RhGe, (100)-cut slab, ~9 Å thick | PBE | unit cell dimension a 3.345 angstrom | cell length b 6.496 angstrom | mean nearest-neighbour distance 2.469 angstrom | geometric thickness (center to center of the outermost atoms) 7.576 angstrom
β-BeO | PBEsol | unit cell dimension a 4.614 angstrom | c lattice constant 2.690 angstrom | calculated density 2.901 g cm⁻³ | mean nearest-neighbour distance 1.618 angstrom | shortest interatomic distance d$_{min}$ 1.618 angstrom; vs measured: a = 4.75, c = 2.74 Å (β), density 2.69 g/cm³ (beta, tetragonal)
TaSi$_{2}$, (0001)-cut slab, ~9 Å thick | PBEsol | unit cell dimension a 4.765 angstrom | cell length b 8.253 angstrom | mean nearest-neighbour distance 2.581 angstrom | geometric thickness (center to center of the outermost atoms) 6.729 angstrom
LuTlSe$_{2}$ (R$\bar{3}$m), phosphorus at the selenium position, P doping level: 25% | r2SCAN | unit cell dimension a 4.061 angstrom | c lattice constant 22.35 angstrom | mean dopant–neighbour distance over the 3 closest atoms 2.788 angstrom | ΔV$_{atom}$/V$_{atom}$ -4.994 %
Hf2MoSiC4 (P3m1), Sb substituting for Hf (site 1 of 2), 1 in 8 | PBEsol | unit cell dimension a 3.364 angstrom | c lattice constant 11.04 angstrom | mean dopant–neighbour distance over the 4 closest atoms 2.187 angstrom | ΔV$_{atom}$/V$_{atom}$ 0.140 %
WVS4, free-standing 2D crystal | PBEsol | unit cell dimension a 3.143 angstrom | cell length b 5.456 angstrom | mean nearest-neighbour distance 2.348 angstrom | geometric thickness (center to center of the outermost atoms) 3.043 angstrom | S–neighbour distance averaged over the 3 closest atoms 2.363 angstrom
ordered LiTa$_{0.5}$Nb$_{0.5}$O$_{3}$ (R3), zinc at the lithium position (site 1 of 2), 1-in-8 replacement | PBE | unit cell dimension a 5.206 angstrom | c lattice constant 13.97 angstrom | mean dopant–neighbour distance over the 6 closest atoms 2.197 angstrom | ΔV$_{atom}$/V$_{atom}$ 0.809 %
CoNiGe$_{2}$ (Pmn2$_{1}$) | PBE | unit cell dimension a 3.390 angstrom | cell length b 5.334 angstrom | c lattice constant 5.957 angstrom
KYPt2P2 (Pmm2) | PBE | unit cell dimension a 4.089 angstrom | cell length b 4.303 angstrom | c lattice constant 7.116 angstrom
CoCuAl$_{2}$, (110)-cut slab, ~10 Å thick | PBEsol | unit cell dimension a 4.042 angstrom | cell length b 5.906 angstrom | mean nearest-neighbour distance 2.440 angstrom | geometric thickness (center to center of the outermost atoms) 8.252 angstrom
Sr$_{2}$Sc$_{2}$CAs$_{2}$ (P$\bar{6}$m2) | PBEsol | unit cell dimension a 4.008 angstrom | c lattice constant 12.47 angstrom
marcasite-type RuAs2 (Pnnm) | PBEsol | unit cell dimension a 5.426 angstrom | cell length b 6.167 angstrom | c lattice constant 2.966 angstrom | calculated density 8.397 g cm⁻³ | mean nearest-neighbour distance 2.434 angstrom | shortest interatomic distance d$_{min}$ 2.434 angstrom; vs measured: a = 5.428, b = 6.183, c = 2.969 Å (diffraction, on the paper's own axes), density 8.25 g/cm³ (marcasite, from X-ray cell)
CdZn$_{5}$O$_{6}$ (P3m1), yttrium at the zinc position (site 2 of 5), 1-in-15 replacement | PBE | unit cell dimension a 3.367 angstrom | c lattice constant 16.32 angstrom | mean dopant–neighbour distance over the 4 closest atoms 2.178 angstrom | ΔV$_{atom}$/V$_{atom}$ 2.718 %
Al5P3As2 (Imm2) | PBEsol | unit cell dimension a 3.927 angstrom | cell length b 19.63 angstrom | c lattice constant 5.544 angstrom | calculated density 2.934 g cm⁻³ | mean nearest-neighbour distance 2.384 angstrom | shortest interatomic distance d$_{min}$ 2.369 angstrom
zinc-blende CdTe, silver at the cadmium position, 1-in-16 replacement | PBE | unit cell dimension a 6.577 angstrom | mean dopant–neighbour distance over the 4 closest atoms 2.787 angstrom | ΔV$_{atom}$/V$_{atom}$ -0.835 %
TiCrC$_{2}$ (R$\bar{3}$m), tantalum at the titanium position, 1-in-7 replacement | r2SCAN | unit cell dimension a 2.973 angstrom | c lattice constant 14.49 angstrom | mean dopant–neighbour distance over the 6 closest atoms 2.162 angstrom | ΔV$_{atom}$/V$_{atom}$ 1.353 %